First-principles data

| Crystal | Symmetry | Case | Functional | Computed energy band gap [eV] | experiment |
|---|---|---|---|---|---|
| monoclinic Zr₂CoGa | P2₁/m | (010)-oriented surface, 11.3 Å film | HSE | 0.0 | - |
| tetragonal Ru₂Co₂CuAl₅ | P4/mmm | (110)-oriented surface, 4.2 Å film | HSE | 0.0 | - |
| LaFeSi2 | Cmcm | (001) surface, 4.0 Å film | HSE12s | 0.0 | - |
| rhombohedral Hf₃ZrS₈ | R3̄m | - | DFT-LDA | 0.8 | - |
| orthorhombic K₂BrClF₂ | Fmm2 | - | HSE12s | 4.0 | - |
| monoclinic Sc₃Au₂Al₂Zn₂ | Cm | - | GGA-PBEsol | 0.0 | - |
| monoclinic ScGaO₃ | C2/c | (001)-oriented surface, 10.6 Å film | HISS | 5.5 | - |
| tetragonal LaRhGa | P4/nmm | (100)-oriented surface, 10.7 Å film | HSE | 0.0 | - |
| monoclinic Co₂Ag₂CuRu | C2/m | - | SOGGA11 | 0.0 | - |
| trigonal Nb₆CN₂ | P3̄1m | (101̄0)-oriented surface, 13.8 Å film | r²SCAN | 0.0 | - |
| Cd6S5Te | C2 | (100) surface, 18.9 Å film | HSE06@PBE | 1.9 | - |
| tetragonal CsKV₂N₄ | I4̄m2 | - | DD-PBE0 | 0.8 | - |
| orthorhombic FrCuO | Cmcm | - | HISS+SOC | 2.5 | - |
| tetragonal ZnAs₂ | P4₃2₁2 | (001)-oriented surface, 19.3 Å film | HSE | 1.8 | bulk ZnAs2 (monoclinic, P21/c): band gap 1.05 eV (exciton optical spectroscopy) |
| orthorhombic SiGe₃C₄ | Amm2 | - | HSE12 | 3.2 | - |
| rhombohedral Zr₃TiS₈ | R3̄m | ultrathin sheet, 3 layers | HSE06+D3 | 1.4 | - |
| Ti₃RhPt₂ | - | (110)-cut slab, about 8 Å thick ({110} on the underlying tetragonal axes), with Ni for the outermost Pt | HSE | 0.0 | - |
| tetragonal SrZnSb₂ | I4/mmm | - | HSE | 0.0 | - |
| tetragonal Hf₄AlP | I422 | (100)-oriented surface, 6.5 Å film | HISS | 0.0 | - |
| monoclinic Zr₄S₇Se | Cm | ultrathin sheet, 1 layer | evGW0@r²SCAN | 2.7 | - |
| orthorhombic InAlAsSb | Pmmn | (100)-oriented surface, 12.5 Å film | HISS | 0.0 | - |
| monoclinic Hf₂ZrSnS₈ | Pm | - | r²SCAN+D3(BJ) | 0.9 | - |
| YLuO3 | R-3 | (0001) surface, 14.9 Å film | HISS | 4.0 | - |
| hexagonal Sc₂TiB₆ | P6/mmm | (101̄0)-oriented surface, 9.3 Å film | HSE | 0.0 | - |
| Ta5Mo4 | I4/mmm | (100) surface, 9.6 Å film | HSE | 0.0 | - |
| orthorhombic Ir₂CuPd | F222 | - | HSE | 0.0 | - |
| C40 TiSi₂ | P6₂22 | (0001)-oriented surface, 8.7 Å film | HSE03 | 0.0 | bulk TiSi2 (face-centred orthorhombic, Fddd): band gap 0 eV (a metal, no gap) |
| monoclinic SnPt₂O₆ | C2/m | - | DFT-LDA | 1.4 | - |
| rhombohedral Zn₂SnGeO₆ | R3 | - | DFT-LDA | 1.6 | - |
| Ba₂As | - | (100)-cut slab, about 10 Å thick | HSE | 0.0 | - |
| SrMg2Ir2 | - | (100) film, about 11 Å thick (on the ordered crystal's own axes), with Rh for the outermost Ir | GGA-PBEsol | 0.0 | - |
| tetragonal Ca₂Pd₂Bi | P4/mbm | (100)-oriented surface, 7.8 Å film | rev-vdW-DF2 | 0.0 | - |